DFT results

Measurements on bulk CaO (Fm-3m) find a band gap of 7.0 eV. When the (001) surface of rock-salt CaO [Fm-3m] (14.5 Å film) is calculated with HSE06@PBE, the calculated Eg is 4.32 eV.
As measured, GeBiSbTe4 (trigonal, R-3m) has a band gap of 0.2 eV. When GeBiSbTe4 [C2/m] is calculated with HSE06, the calculated Eg is 0.67 eV.
When MgCdZnO3 [Cm] is calculated with HSE06@PBE, the calculated Eg is 2.44 eV.
We ran PBE on the (110) surface of SnGe [F-43m] (8.8 Å film, hydrogen-capped) and found that its calculated Eg is 0.58 eV.
When the (11-20) facet of GeSi2 [P3m1] (H-passivated thin film, t = 3.9 Å) is calculated with HSE03, the calculated Eg is 2.68 eV.
When BaSrHf2O6 [I-42m] is calculated with LAK, the calculated Eg is 4.72 eV.
When a nanosheet of MoReSe4 is calculated with r²SCAN, the calculated Eg is 0.00 eV.
We ran r²SCAN+rVV10 on NbWMo2O8 [P1] and found that its calculated Eg is 0.00 eV.
When cobalt metastannate [R3c] is calculated with PBE (remark: not the ground state), the calculated Eg is 0.00 eV.
We ran r²SCAN on orthorhombic barium metaplumbate and found that its calculated Eg is 0.29 eV.
Experimentally, ZrSiO4 (I41/amd) has a band gap of 7.1 eV (estimate from synchrotron-excited luminescence spectra). When ZrSiO4 [P2] is calculated with rVV10, the calculated Eg is 4.39 eV.
We ran r²SCAN on the (010) surface of BiSbTe4 [C2/m] (9.2 Å film) and found that its calculated Eg is 0.21 eV.
We ran LDA on the (0001) facet of Na3As-type sodium phosphide (thickness t = 17.5 Å) and found that its calculated Eg is 0.62 eV.
Experiment gives MoSSe (P3m1) an optical gap of 1.68 eV (film, 1 layer, photoluminescence). We ran HSE06 on bulk Janus 3R-MoSSe and found that its calculated Eg is 1.18 eV.
When the (010) facet of TaNb3AsP3 [Cm] (thickness t = 5.0 Å) is calculated with optB88-vdW, the calculated Eg is 0.00 eV.
As measured, bulk Cd5SeTe4 (alloy, F-43m) has a band gap of 1.43 eV (photoluminescence). When the (010) surface of Cd5SeTe4 [R3m] (9.3 Å film) is calculated with r²SCAN, the calculated Eg is 1.73 eV.